crystal  space group  case  expt.  theory  remark  result
tantalum disulfide (TaS2)  -  freestanding sheet  -  DFT (PBE)  without LO-TO splitting  highest phonon wavenumber at q = 0 (without LO–TO splitting) 384 cm^-1
cubic perovskite lead metastannate  Pm-3m  -  PbSnO3 (phase not stated): density 8.1 g/cm³  DFT (PBE)  -  a 4.115 Å; ρ 8.912 g/cm^3; average nearest-neighbor distance 2.228 Å; shortest Sn–neighbor distance in the first coordination shell 2.057 Å; maximum first-shell bond length around tin 2.057 Å
Fe2K2O4Zn  C2/c  -  -  PBE+U  -  a 15.14 Å; unit-cell parameter b 6.628 Å; c 5.784 Å; lattice parameter β (conventional cell) 102.8 degrees
lanthanum oxyiodide (LaOI)  P4/nmm  -  -  PBE+D3(BJ)  -  static relative permittivity 13
B1 indium arsenide  -  -  -  SCAN  -  density of states within about 0.2 eV of the Fermi energy 0.538 states/eV per atom; avg. Fermi velocity vF 8.540 10⁵ m/s
MgO4ScY  Aem2  -  -  DFT (PBEsol)  -  calculated band gap Eg 3.6 eV
ordered Sn0.5Si0.5O2  Cmmm  uniaxially strained by +0.8% along [100]  -  DFT (PBEsol)  -  mean atomic volume 10 Å^3/atom
ordered Sn0.4Ge0.6S0.4Te0.6  Cm  uniaxially strained by -1.6% along [010]  -  DFT (PBEsol)  -  calculated band gap Eg 0.1 eV
ordered HfTe1.5S1.5  -  freestanding sheet, +3% equibiaxial in-plane strain  -  DFT (PBEsol)  -  density of states within about 0.2 eV of the Fermi energy 0.199 states/eV per atom; strain energy per atom 10.12 meV per atom; average in-plane stress (tensile positive) 1.799 N/m
NiAs-type BiRh  P63/mmc  -  volume 20.55 Å³/atom (diffraction)  PET-OMat-S (machine-learned potential)  -  mean atomic volume 22 Å^3/atom
CGeSiSn  P3m1  uniaxially strained by +2.4% along [0001]  -  DFT (LDA)  -  density of states within about 0.2 eV of the Fermi energy 0.093 states/eV per atom
MgSc2GeO6  P21/c  at 15 GPa  -  hybrid DFT (HSE06)  -  calculated smallest valence-to-conduction band gap at the same k-point 6.645 eV
cubic CsPbBr3  Pm-3m  -1.2% uniaxial strain along [110]  -  rSCAN  -  calculated band gap Eg 2.1 eV
AlN  Fm-3m  +1% uniaxial strain along [111]  -  PBEsol+D3  -  strain energy per atom 1.759 meV per atom; applied uniaxial stress (σ > 0 for tension) 6.700 GPa
wurtzite aluminum arsenide  P63mc  -  AlAs (zincblende, F-43m): static permittivity 10.1 (300 K)  DFT (PBE)  -  static relative permittivity 12
CoLi7Mn4O12  C2  -1% (001) biaxial strain  -  PET-OMat-S (machine-learned potential)  not the ground state  mean atomic volume 9 Å^3/atom
1T-SSeSn  -  -  -  PET-OMAD-S+D3(BJ) (machine-learned potential)  -  mean atomic volume 22 Å^3/atom
AlCo2Cu2  Imm2  uniaxially strained by -1.5% along [100]  -  DFT (PBEsol)  doubtful  average strain perpendicular to the loading direction 0.518 %
LaTaO4  P2/c  +0.5% uniaxial strain along [001]  -  DFT (PBEsol)  -  electron effective mass 1.62 m_e
AgNi  R-3m  -  -  EAM (force field)  -  elastic tensor component C44 33.42 GPa; Poisson's ratio (Voigt–Reuss–Hill average) 0.367; vL (polycrystal) 4.309 km s⁻¹; aggregate shear-wave velocity VS 1.974 km s⁻¹; θD from elastic constants 271.2 K
ordered Mg0.5Cd0.5SnO3  R3  pressure: 10 GPa  -  DFT (PBEsol)  -  calculated band gap Eg 2.0 eV
CoZn5O6  P3m1  -  -  DFT (PBE)  -  net magnetization 0.3 μB per atom
Mg3Cd3Sb4  P-42m  at 3 GPa  -  DFT (PBEsol)  -  mean atomic volume 27 Å^3/atom
SSe5Sn3  P3m1  -  -  DFT (r2SCAN)  doubtful: it includes the strain energy of another functional's geometry  E_f -0.4 eV/atom